Calculated properties

r2SCAN+rVV10 gives TiNb₂TaC₄ (P2/m) a density of states within about 0.2 eV of the Fermi level of 0.329 states/eV per atom.
PET-OMAD-S+D3(BJ) (machine-learned potential) predicts that InSbNP (P3m1) has a volume of 20 Å³ per atom.
GGA-PBE gives MgCl₂ (magnesium dichloride) (I-42d) a density of 1.594 g/cm³, a mean distance to the nearest neighbour of 2.361 Å, a lattice constant a of 6.199 Å, a lattice constant c of 10.32 Å and a mean distance from the Mg site to its 4 nearest neighbours of 2.361 Å. When MgCl2 (R-3m) is measured, the density is 2.3 g/cm³ (298 K).
GGA-PBE predicts that rutile GeO2 (P42/mnm) (remark: doubtful: it includes the strain energy of another functional's geometry) has an energy of formation of -1.6 eV per atom. As measured, GeO2 (P42/mnm) has a formation enthalpy of -580.1 kJ/mol (298.15 K).